BLYP run on VIr4Co3 (I4/mmm, No. 139) finished: density of states within about 0.2 eV of the Fermi level = 1.133 states/eV per atom, spin polarisation near the Fermi level = -4.18 %, largest spin moment on one atom = 1.243 μB
BEEF-vdW run on Ba4Zn3Al (Pmm2, No. 25), under +1.5% shear between [100] and [001] finished: density of states within about 0.2 eV of the Fermi level = 0.807 states/eV per atom
HSE run on MoMn2Al5 (I4/mmm) finished: density of states within about 0.2 eV of the Fermi level = 0.299 states/eV per atom, spin polarisation near the Fermi level = -15.45 %, largest spin moment on one atom = 3.651 μB
HSE run on L10 NiFe (P4/mmm), +2.25% shear strain between [100] and [001] finished: density of states within about 0.2 eV of the Fermi level = 0.370 states/eV per atom, spin polarisation near the Fermi level = -48.74 %, largest spin moment on one atom = 3.036 μB [experiment: unstrained NiFe (alloy, Fm-3m): ordered moment 2.6 μB (for Fe, neutron diffuse scattering)]
r2SCAN+SOC run on Ag5Cu3 (I4mm, No. 107), ε_[100] = -1%, uniaxial finished: density of states within about 0.2 eV of the Fermi level = 0.249 states/eV per atom
WC run on Ir2AgZn5 (I4/mmm, No. 139) finished: density of states within about 0.2 eV of the Fermi level = 0.377 states/eV per atom
HSE run on ZrTiV3Ir (R3m) finished: density of states within about 0.2 eV of the Fermi level = 0.287 states/eV per atom
r2SCAN+D3(BJ) run on Bi3Se4 (R-3m, No. 166), under biaxial strain of -3% in the (0001) plane finished: density of states within about 0.2 eV of the Fermi level = 0.436 states/eV per atom, mean in-plane stress, positive in tension = -1.855 GPa
WC run on LaPdCuZn (R3m, No. 160) finished: density of states within about 0.2 eV of the Fermi level = 0.621 states/eV per atom, mean Fermi velocity = 4.864 10⁵ m/s
LDA run on Au2In2Bi (P-3m1, No. 164), lattice fixed to that of Au2In2Sb (remark: doubtful: the k-mesh, or the interpolation on it, may be too coarse) finished: density of states within about 0.2 eV of the Fermi level = 0.381 states/eV per atom
BEEF-vdW run on CrCo3 (Pm-3m, No. 221) finished: density of states within about 0.2 eV of the Fermi level = 1.605 states/eV per atom, mean Fermi velocity = 1.923 10⁵ m/s, shear modulus (Hill average) = 148.7 GPa, Young's modulus (Hill average) = 372.5 GPa, elastic constant C11 = 390.9 GPa, elastic constant C12 = 181.3 GPa
GGA-PBEsol run on MgVBr6 (R-3, No. 148), under biaxial strain of -3% in the (0001) plane finished: density of states within about 0.2 eV of the Fermi level = 0.613 states/eV per atom, spin polarisation near the Fermi level = 100 %, largest spin moment on one atom = 1.198 μB, energy relative to the unstrained cell = 8.542 meV/atom, mean in-plane stress, positive in tension = -1.926 GPa
HSE run on ZrCuSiP (P4/nmm) finished: density of states within about 0.2 eV of the Fermi level = 0.120 states/eV per atom
HSE run on V7Ru (I4/mmm, No. 139) finished: density of states within about 0.2 eV of the Fermi level = 0.798 states/eV per atom
HSE run on BaIn4Bi2 (C2/m, No. 12) finished: density of states within about 0.2 eV of the Fermi level = 0.434 states/eV per atom
r²SCAN run on Ru5Al2In (Cmmm) finished: density of states within about 0.2 eV of the Fermi level = 0.530 states/eV per atom, spin polarisation near the Fermi level = -4.59 %, largest spin moment on one atom = 1.582 μB